Calculated properties

In3PAs2 (Pm), Pm order with 44% unlike pairs; PBEsol; atomic volume 27 Å3/atom
Ni3AgInBi (P-6m2); HISS+SOC; atomic volume 16 Å3/atom
orthorhombic La-Pt-Ag compound La₂Pt₂Ag (Cmmm); WC; atomic volume 24 Å3/atom
monoclinic Mn-Pd-Co compound MnPd₂Co₃ (C2/m); HSE06; atomic volume 14 Å3/atom
tetragonal Ru-Co compound RuCo₈ (I4/mmm); MACE-MPA-0 (machine-learned potential); atomic volume 11 Å3/atom
rhombohedral B₅P₂As₂Sb (R3m); LDA; atomic volume 14 Å3/atom
monoclinic C₈H₂₈F₁₀N₄O₂Ti₂ (P2₁/c); LDA (remark: not the ground state; doubtful); atomic volume 8 Å3/atom [experiment: volume = 8.26 Å³/atom (293 K, diffraction)]
monoclinic strontium molybdenum sulfide (Sr₃MoS₆) (C2/m); PET-MAD-S 1.6 (machine-learned potential); atomic volume 26 Å3/atom
cubic sodium calcium tantalum oxide (NaCa₄Ta₃O₁₂) (Im3̄m); r2SCAN; atomic volume 13 Å3/atom
rhombohedral titanium chromium nitride (Ti₄CrN₅) (R3̄m); r2SCAN; atomic volume 9 Å3/atom
rhombohedral SnNBr (R3̄m); r2SCAN+rVV10; atomic volume 19 Å3/atom
hcp Nb; ADP (force field) (remark: doubtful: it relaxed to a cell whose proportions differ from the given one's by over 8%); atomic volume 17 Å3/atom [experiment: Nb (Im-3m): volume = 18.07 Å³/atom (diffraction)]
CoSbS (P21/c); PBEsol; atomic volume 16 Å3/atom [experiment: CoSbS (Pmn21): volume = 17.15 Å³/atom (diffraction)]
orthorhombic ordered Cu₂Zn₀.₅Cd₀.₅AlTe₄ (Amm2), +1% equibiaxial strain in (001); r2SCAN; atomic volume 28 Å3/atom
tetragonal V-Cr-Ru compound V₂CrRu₉ (P4/mmm); r2SCAN; atomic volume 13 Å3/atom
tetragonal Sc₂VPO₈ (I4̄m2); PBEsol; atomic volume 11 Å3/atom
kesterite Cu₂ZnGeS₄ (I4̄); PBEsol; atomic volume 18 Å3/atom
orthorhombic ordered AlP₀.₆₂₅Sb₀.₃₇₅ (Amm2); PBEsol; atomic volume 23 Å3/atom
orthorhombic iron aluminum silicide (FeAlSi₂) (Cmcm); SevenNet-0 (machine-learned potential); atomic volume 13 Å3/atom
orthorhombic ordered Hf₀.₅Zr₀.₅WSi (Amm2); HSE06; atomic volume 17 Å3/atom
orthorhombic cesium copper zinc selenide (CsCuZnSe₂) (Cmme); PBEsol; atomic volume 26 Å3/atom
rhombohedral Mn-Co compound MnCo₃ (R3̄m); PBEsol; atomic volume 10 Å3/atom
tetragonal Ca₂SbH (P4/nmm); r2SCAN; atomic volume 23 Å3/atom
tetragonal Ti-Au-Zn compound TiAu₄Zn₃ (I4₁/amd); SG4; atomic volume 16 Å3/atom
monoclinic ordered In₀.₇₅Al₀.₂₅Sb (P2/m); PET-MAD-S 1.6 (machine-learned potential); atomic volume 27 Å3/atom
hexagonal strontium bromide (SrBr₂) (P6₃/mmc); SCAN; atomic volume 30 Å3/atom [experiment: SrBr2 (P4/n): volume = 32.22 Å³/atom (diffraction)]
rhombohedral B₁₃P₂ (R3̄m); r2SCAN; atomic volume 9 Å3/atom
WC-type MoN (P-6m2); SevenNet-l3i5 (machine-learned potential); atomic volume 10 Å3/atom [experiment: MoN (P63mc): volume = 10.01 Å³/atom (diffraction)]
D019 Ni₃In, +4.5% equibiaxial strain in (0001); PBEsol; atomic volume 13 Å3/atom
tetragonal Sc-Ru-Co compound Sc₄RuCo (P4/mmm); optPBE-vdW; atomic volume 20 Å3/atom
trigonal indium aluminum tungsten oxide (InAlWO₆) (P3̄1c); PBEsol; atomic volume 11 Å3/atom
orthorhombic calcium nitride (CaN₆) (Fddd), -1.2% equibiaxial strain in (100); HSE06; atomic volume 13 Å3/atom